Computed values

## α-elemental tin in Fd3̄m
DFT (PBE) results
lattice constant a: 6.654 Å
experiment: a = 6.491 Å (cubic (FCC lattice))

## diiron arsenide in P4/nmm
r2SCAN meta-GGA results
isotropic shear modulus: 31.9 GPa
isotropic Young's modulus: 87.6 GPa
isotropic Poisson's ratio: 0.372
elastic constant C11: 132 GPa
elastic constant C12: 85.6 GPa
elastic constant C13: 108 GPa

## Zn2Te3O8 in C2/c
PBE0 results
static permittivity: 15.8
experiment: static permittivity 16.2 (ceramic, at 4.9 GHz)

## PrNi₅ in P6/mmm
vdW-DF2 results
remark: 4f moments left out
net moment: 0.24 μB per atom

## Tl2CdSnSe4 in I-42m, on the r2SCAN+rVV10 structure
DD-r2SCANH with spin-orbit coupling results
theoretical band gap: 1.21 eV
experiment: band gap 1.32 eV (300 K, optical absorption)

## D022 vanadium trialuminide
vdW-DF3-opt2 results
volume: 14.6 Å³ per atom

## A15 niobium stannide in Pm3̄n
vdW-DF-cx results
net moment: 0.00 μB per atom

## Li2In2GeS6 in Cc
HSE06+D3 results
theoretical least direct gap: 3.05 eV
experiment: band gap 3.45 eV

## LaSbS2Br2 in P21/c
r2SCANh results
theoretical least direct gap: 3.16 eV

## tetragonal potassium hyperoxide
vdW-DF2 results
volume: 17.4 Å³ per atom
experiment: volume 18.16 Å³/atom (diffraction)

## fluorite-type strontium dichloride in Fm3̄m, using the r2SCAN-rVV10 relaxed structure
r2SCAN+rVV10 with independent particles and G0W0's gap, at 589 nm results
refractive index: 1.64
birefringence: 0.000
experiment: refractive index 1.65 (at 589 nm)

## AlSb in F-43m
r2SCAN meta-GGA results
lattice constant a: 6.175 Å
experiment: a = 6.138 Å (zincblende, 300 K)

## delafossite PdCrO₂
vdW-DF-cx results
lattice constant a: 2.869 Å
lattice constant c: 18.302 Å
experiment: a = 2.923, c = 18.093 Å (delafossite, 300 K, hexagonal setting, synchrotron X-ray powder diffraction)

## barium manganese tetrafluoride in Cmc2₁
DFT (PBE) results
isotropic shear modulus: 20.1 GPa
isotropic Young's modulus: 53.5 GPa
isotropic Poisson's ratio: 0.330
elastic constant C11: 116 GPa
elastic constant C12: 35.3 GPa
elastic constant C13: 53.4 GPa

## half-Heusler MnPtSn in F-43m
rVV10 results
energy of formation: -0.23 eV per atom

## niobium triselenide in P2₁/m
SCAN, Reuss's bound, as under hydrostatic pressure results
bulk modulus: 27 GPa